| compound | symmetry | system | method | remark | result | expt. |
|---|---|---|---|---|---|---|
| AgInSe2 (1 0 0) | P4/nmm | 3.9 Å thick | PBEsol | - | workfunction 4.35 eV | - |
| Co2PtAl | I4/mmm | - | EAM (force field) | - | V/N 13.1 Å3/atom | - |
| stishovite (SiO2) | - | (1 0 0)-oriented surface, 16.9 Å thick | SCAN | - | CBM depth below vacuum 3.75 eV | SiO2 (amorphous): electron affinity 0.9 eV (300 K, approximate) |
| Zr2CSe | R-3m | lead substitutional on zirconium (Pb_{Zr}), 1/14 substitution | PBEsol | - | density of states N(E) averaged over approximately E_F ± 0.4 eV 0.300 states/eV per atom | - |
| AlSb | F-43m | - | PBEsol+D3 | doubtful: it includes the strain energy of another functional's geometry | E_form -0.10 eV per atom | formation enthalpy -50.4 kJ/mol (zincblende, 298.15 K) |
| w-BN | P63mc | (10-10) surface, 8.8 Å film | PBEsol | - | average nearest-neighbor distance ⟨d_NN⟩ 1.496 Å; film thickness (nucleus to nucleus) 7.217 Å; shortest nearest-neighbor distance 1.390 Å | - |
| Ca3BN3 (1 1 0) | P4/mmm | 10.0 Å thick | PBEsol | - | specific surface energy 0.66 J/m² | - |
| Pb2Ge5Si5 | P3m1 | neutral vacancy on the silicon sublattice (V_{Si}) (site 3 of 5), 36-atom simulation cell | PBEsol | - | density of states N(E) averaged over approximately E_F ± 0.4 eV 0.242 states/eV per atom | - |
| zinc-blende SiGe | - | - | LDA | - | computed band-gap energy 0.44 eV | Si0.5Ge0.5 (alloy, amorphous): optical gap 1.43 eV (film, hydrogenated a-Si,Ge:H, about 50 at.% Ge, magnetron sputtered, Tauc plot) |
| PbGe | F-43m | aluminum substitutional on lead (Al_{Pb}), 6.25% Al-doped | PBEsol | - | lattice parameter a 6.264 Å; mean distance between the dopant and its 4 nearest neighbours 2.519 Å; change in average atomic volume -2.095 % | - |
| TiNbGe4 (1 1 0) | F222 | 6.6 Å thick | PBE | - | average nearest-neighbor distance ⟨d_NN⟩ 2.559 Å; film thickness (nucleus to nucleus) 6.266 Å; shortest nearest-neighbor distance 2.514 Å | - |
| Al2TeSe | R3m | neutral vacancy on the tellurium sublattice (V_{Te}), 28-atom simulation cell | PBE+D3(BJ) | - | mean radial displacement of the defect's first coordination shell (positive outward) -0.438 Å; maximum host-atom displacement 0.525 Å | - |
| RhRu2 | P-3m1 | - | PBE | - | E_form 0.05 eV per atom | - |
| NbSnPtS6 | - | ultrathin sheet | optB88-vdW | - | density of states N(E) averaged over approximately E_F ± 0.4 eV 0.360 states/eV per atom | - |
| WTiS4 | Imma | - | r²SCAN+D3(BJ) | - | E_form -1.10 eV per atom | - |
| LaYCo2O6 | R32 | - | PBE | doubtful: it includes the strain energy of another functional's geometry | energy of mixing ΔE_mix (reference states: LaCoO3 and YCoO3, both in space group R-3c) 12.99 meV atom⁻¹ | - |
| Ta2WCo9 (0001) | R-3m | 12.3 Å thick | PBEsol | - | workfunction 5.05 eV | - |
| TiS2 | P-3m1 | ultrathin sheet, 4-layer slab | r²SCAN+rVV10 | - | density of states N(E) averaged over approximately E_F ± 0.2 eV 0.087 states/eV per atom | - |
| BaS (11-20) | P6_3/mmc | 6.6 Å thick | HSE06@PBE | - | computed band-gap energy 2.55 eV | bulk BaS (Fm-3m): band gap 3.81 eV (an indirect gap, at an unstated temperature) |
| GeSnSSe | R3m | - | HSE06@PBE | doubtful: the step to a band edge, which was taken from another method's bands, may not hold here | computed band-gap energy 0.00 eV | - |
| TaNbAl6 | Cmmm | hafnium substitutional on niobium (Hf_{Nb}), 1-in-4 doping, with -0.75% equibiaxial strain parallel to (010), a {001} plane of the underlying tetragonal lattice | PBEsol | - | density of states N(E) averaged over approximately E_F ± 0.4 eV 0.195 states/eV per atom | - |
| In2GaAlN4 (11-20) | P3m1 | 5.1 Å thick | PBE | - | ionization energy 5.17 eV | - |
| GaAl2Sb3 | P3m1 | - | r²SCAN | - | lattice parameter a 4.347 Å; unit-cell parameter c 21.51 Å | - |
| AgHf2Sb3 | P-4m2 | Nb substituting for Hf, 1 in 8 | PBEsol | - | ΔE_sub 0.69 eV | - |